Pt3Mg in I4/mmm, tetragonal
functional: r²SCAN+rVV10
formation energy: -0.58 eV/atom
measured: Pt3Mg (Pm-3m): formation enthalpy = -178 kJ/mol (at 298 K, by solution calorimetry)

AlHgCuTe3 in C222_1, orthorhombic
functional: r²SCAN+rVV10
formation energy: -0.31 eV/atom

Pd2HfGa in P63/mmc, (20-23) surface
functional: PBEsol
surface formation energy: 1.90 J m⁻²

TiTlSbO6 in P312, trigonal
functional: r²SCAN
hydrogenic donor binding energy: 9.85 meV
donor Bohr radius: 32.1 angstrom
static dielectric constant for point-charge screening: 22.8

InSr5 in P2_1/c, monoclinic
functional: r²SCAN
G-modulus: 8 GPa
E-modulus: 21 GPa

CrSi11O25 in P2, (11-2) surface, no spin
functional: r²SCAN
remark: may be polar
surface formation energy: 1.57 J m⁻²

Os4La5Ca7O24 in P1, triclinic
functional: r²SCAN
volume per atom: 13.5 Å³ per atom

CoZr4As6O24 in R-3, rhombohedral
functional: r²SCAN+U
calculated band gap: 3.83 eV